Computed values

Formula & Space group & System & experiment & Method & Remark & Result \\
\hline
LiAgAl$_{2}$Te$_{4}$ & I$\bar{4}$2m & - & - & r²SCAN+rVV10 & - & volume per atom 30 Å^3/atom \\
ZnIn$_{6}$SiN$_{8}$ & P$\bar{4}$2m & - & - & GFN1-xTB (tight binding) & without LO-TO splitting & maximum zone-center phonon frequency (no LO-TO splitting) 636 1/cm \\
MgZn$_{4}$Se$_{2}$Te$_{3}$ & R3m & - & - & PBEsol & - & E$_{form}$ -0.5 eV per atom \\
NaAlSnS$_{4}$ & I$\bar{4}$ & - & - & r2SCAN & - & lowest optical-branch frequency at the BZ center (negative for an imaginary mode) 89.70 1/cm \\
CrCo$_{2}$Al & Fm$\bar{3}$m & +2% biaxial strain parallel to (001) & unstrained CrCo2Al (Fm-3m): saturation moment per atom = 0.325 μB (low temperature compared to Tc, SQUID magnetometry) & HSE06 & doubtful: the cell isn't fully relaxed & total magnetic moment per atom 1.6 μB per atom \\
Mg$_{2}$MnI$_{6}$ & C2/m & - & - & r²SCAN+rVV10 & - & lowest optical-branch frequency at the BZ center (negative for an imaginary mode) 45.43 1/cm \\
NiAs-type MgTe & P6$_{3}$/mmc & +1.5% biaxial strain in (0001), no Poisson relaxation & - & r²SCAN+D3(BJ)-ATM & - & lowest optical-branch frequency at the BZ center (negative for an imaginary mode) 91.91 1/cm; ⟨ε$_{∞}$⟩ 7.599; isotropically averaged refractive index n(λ → ∞) 2.757; double refraction (n$_{e}$ − n$_{o}$) 0.001 \\
TiPtO4 & I41md & - & - & SG4 & - & CBM effective mass 0.94 m₀ \\
YPd$_{3}$Al$_{2}$ & P6/mmm & - & - & optB88-vdW & - & volume per atom 18 Å^3/atom \\
hexagonal Fe$_{3}$Sn & - & -2.4% biaxial strain parallel to (0001) & - & r2SCAN & - & relative change in the (0001) interplanar spacing 1.334 % \\
NaTe & C2/m & - & - & B1WC & - & calculated direct band gap 1.445 eV \\
BaFeO$_{3}$ & Pm$\bar{3}$m & -1.5% biaxial strain parallel to (001) & - & PET-OMat-S (machine-learned potential) & - & strain energy 4.262 meV atom⁻¹; average in-plane stress (tensile positive) -3.518 GPa \\
Mg4LaZn3 & P4/mmm & - & - & HSE06 & - & E$_{form}$ -0.1 eV per atom \\
GaAlNP & Pmc2$_{1}$ & at p = 3 GPa & - & PET-MAD-S 1.6 (machine-learned potential) & - & volume per atom 15 Å^3/atom \\
ZrTa$_{3}$Si$_{4}$Te$_{4}$ & I4mm & +1.2% biaxial strain parallel to (001) & - & r²SCAN+D3(BJ) & - & volume per atom 22 Å^3/atom \\
Co$_{3}$PtSi$_{8}$ & Pm$\bar{3}$m & - & - & PET-OMAD-S (machine-learned potential) & - & volume per atom 13 Å^3/atom \\
Zr$_{3}$NbCN$_{3}$ & Amm2 & - & - & PET-MAD-S 1.6 (machine-learned potential) & - & bulk modulus 221 GPa \\
Ta$_{2}$TiMoP$_{4}$ & P3m1 & - & - & vdW-DF3-opt1 & - & volume per atom 15 Å^3/atom \\
β-cristobalite-type GeO$_{2}$ & I$\bar{4}$2d & - & GeO2 (P42/mnm): volume = 9.26 Å³/atom (diffraction) & PBEsol & - & volume per atom 16 Å^3/atom \\
Au$_{2}$In$_{2}$PbSb & R3m & - & - & r2SCAN & without LO-TO splitting & maximum zone-center phonon frequency (no LO-TO splitting) 125 1/cm \\
BaIr & R$\bar{3}$m & at p = 4 GPa & - & PBEsol & - & calculated band gap E$_{g}$ 0.0 eV \\
InAl$_{5}$AsSb$_{5}$ & P3m1 & +1.5% biaxial strain parallel to (11$\bar{2}$0) & - & r2SCAN & without LO-TO splitting & maximum zone-center phonon frequency (no LO-TO splitting) 349 1/cm \\
LaRh$_{2}$GaGe & I4mm & - & - & PET-OMAD-S (machine-learned potential) & - & stiffness matrix element C44 54.65 GPa; Poisson's ratio (Voigt–Reuss–Hill average) 0.312; polycrystalline longitudinal sound velocity 4.447 km/s; transverse wave speed c$_{T}$ in a polycrystalline solid 2.322 km/s; Debye temperature from elastic constants 293.8 K \\
GaAlNAs & P222$_{1}$ & - & - & r2SCAN & - & longest Ga–neighbour distance in the first coordination sphere 2.098 Å \\